DFT results

1. HfC2 (P6/mmm, #191): PBE density 11.62 g/cm³, mean distance to the nearest neighbour 2.061 Å, lattice constant a 3.226 Å, lattice constant c 3.212 Å, mean distance from the C site to its 3 nearest neighbours 1.862 Å
2. ordered RuGe0.5Si0.5 (P21, #4): HSE06@PBE (remark: doubtful: the step to a band edge, which was taken from another method's bands, may not hold here) computed band gap 0.23 eV [observed: RuGe0.5Si0.5 (alloy, P213): band gap 0.2 eV (electrical transport)]
3. indium phosphide (R-3m, #166): PBE volume 26.7 Å³ per atom [observed: InP (F-43m): volume 25.41 Å³/atom (diffraction)]
4. ordered In0.5Ga0.5AlSe3 (P-3m1, #164): PBEsol formation energy -0.53 eV per atom
5. WSTe (P-6m2), P3m1 order with 30% unlike pairs: PBE+D3(BJ) density 9.261 g/cm³, mean distance to the nearest neighbour 2.572 Å
6. Sn3PO4F3 (R3, #146), +1% biaxial strain in the (0001) plane: revTPSS mean electron effective mass 0.84 electron masses
7. 1H-CaAlSi (P-6m2): r²SCAN (remark: without LO-TO splitting) highest zone-center phonon frequency 457 cm⁻¹
8. AlBN2 (P-6m2), at 4.5 GPa: LDA (VWN) computed smallest direct gap 1.984 eV
9. Mg2TiSn3O10 (Cm, #8), +1.5% biaxial strain in the (001) plane: LDA volume 12.6 Å³ per atom
10. sodium tetrahydroxyborate (P21/c, #14), at 0.5 GPa: PBE+D3(BJ) longest distance from Na to its first shell of neighbours 2.481 Å, change in volume -1.560 %
11. AuAg3In4 (P3m1): PBEsol volume 20.3 Å³ per atom
12. scheelite-type sodium perrhenate: RPBE (remark: doubtful) hole mass (harmonic mean over directions) 4.599 m_e